Within PBE+U, GdRhGa (space group Pnma) is found to have a max. atomic spin moment m$_{s}$ of 6.920 μ_B.
AlB$_{3}$N$_{3}$P (space group Pmm2) was studied in HSE06, where its computed E$_{gap}$ equals 2.39 eV.
Within r²SCAN, Pb$_{3}$Si$_{3}$C$_{4}$Ge$_{2}$ (space group P3m1) (-3% uniaxial strain along [1-100]) is found to have a density of states within about 0.4 eV of the Fermi energy of 0.167 states/eV per atom.
Within PBE, ZnSiN$_{2}$ (space group P3m1) is found to have a Debye temperature Θ$_{D}$ from the average sound velocity of 662.8 K.
Within HSE06@PBE, tetragonal NbNaO$_{3}$ (space group P4/mbm) is found to have a computed min. direct gap of 3.933 eV. In experiments on NbNaO3 (Pbcm), the smallest direct gap is 4.45 eV (295 K, spectroscopic ellipsometry).
Within GW (G0W0 from PBE), ZnMg$_{2}$O$_{3}$ (space group P$\bar{3}$m1) is found to have a computed E$_{gap}$ of 5.06 eV.
TaNbO4 (space group Cmmm) was studied in PBEsol, where its formation enthalpy equals -2.63 eV/atom.
Within r²SCAN, a nanosheet of BiSb$_{3}$Se$_{2}$Te$_{4}$ is found to have an electron affinity χ of 4.34 eV.
Within GW (G0W0 from LDA), PbSnBr$_{4}$ (space group P2/m) is found to have a computed min. direct gap of 3.249 eV.
Within EAM (force field), Fe7Ni (space group Im-3m) (+1.6% biaxial strain in the (111) plane) is found to have an elastic strain energy of 7.537 meV atom⁻¹ and an average in-plane stress (tensile positive) of 6.370 GPa.
TiLi$_{4}$CO$_{6}$ (space group C2) (-1% biaxial strain in the (001) plane) was studied in PBEsol, where its harmonic average of the effective mass of holes over crystal directions equals 2.019 m0, its elastic strain energy equals 0.783 meV atom⁻¹ and its average in-plane stress (tensile positive) equals -1.284 GPa.
ZnCaH$_{4}$ (space group Cmmm) was studied in PBE, where its mean atomic volume equals 11.4 Å^3/atom.
Within SCAN, tetragonal GeO$_{2}$ (started as Pnnm) is found to have an E − E$_{rutile}$ of -0.01 meV atom⁻¹.
Within LDA, ordered TiSi$_{0.5}$Ge$_{0.5}$ (space group Pmma) (+3% biaxial strain in the (100) plane) is found to have a density of states within about 0.2 eV of the Fermi energy of 0.412 states/eV per atom, an elastic strain energy of 10.66 meV atom⁻¹ and an average in-plane stress (tensile positive) of 3.735 GPa.
CaAl2ZrO6 (space group P4/mmm) was studied in PBEsol, where its lowest zone-centre optic mode frequency (negative when imaginary) equals -240.7 cm⁻¹.
Within Stillinger-Weber (force field), ordered Hg$_{0.5}$Zn$_{0.5}$S (space group Cm) (-1.5% uniaxial strain along [010]) is found to have an elastic strain energy of 1.288 meV atom⁻¹ and a uniaxial stress (tension positive) of -1.184 GPa.
SnSi$_{2}$O$_{6}$ (space group C2) (+2.4% biaxial strain in the (010) plane, other dimensions held) was studied in PBE, where its average distance from each atom to its closest neighbor equals 1.679 Å, its shortest center-to-vertex distance in the Si coordination polyhedron equals 1.642 Å and its distance from silicon to the furthest atom in its first coordination sphere equals 1.651 Å.
RuP$_{2}$ (space group Pnnm) (on the lattice of RuAs2) was studied in r2SCAN+rVV10, where its computed min. direct gap equals 0.915 eV.
MgTm4Fe (space group F-43m) was studied in PBE, where its mean atomic volume equals 24.9 Å^3/atom.
Within LDA, a nanosheet of GaSe (on the lattice of GaTe) is found to have a computed min. direct gap of 1.097 eV.
AlGa$_{3}$In$_{4}$N$_{8}$ (space group P3m1) (-1% biaxial strain in the (11-20) plane) was studied in GFN1-xTB (tight binding), where its elastic strain energy equals 1.481 meV atom⁻¹ and its average in-plane stress (tensile positive) equals -1.595 GPa.
Within HSE06@PBE, MoLa$_{2}$O$_{6}$ (space group P$\bar{3}$1m) is found to have a computed E$_{gap}$ of 3.45 eV. As measured, MoLa2O6 (I-42m) has a band gap of 3.65 eV (powder, absorption edge from reflection spectrum).
Within PBEsol, fcc Co is found to have an a-axis length of 3.464 Å, a D$_{calc}$ of 9.415 g/cm^3 and an average distance from each atom to its closest neighbor of 2.450 Å. In experiments on it, a = 3.55 Å (fcc, 298 K) and the density is 8.7 g/cm³ (α, fcc, high-temperature phase).
Within PBEsol, monoclinic KO$_{3}$Cl is found to have a computed E$_{gap}$ of 5.43 eV. Experimentally, it has a band gap of 8.0 eV (reflection and photoemission yield spectra).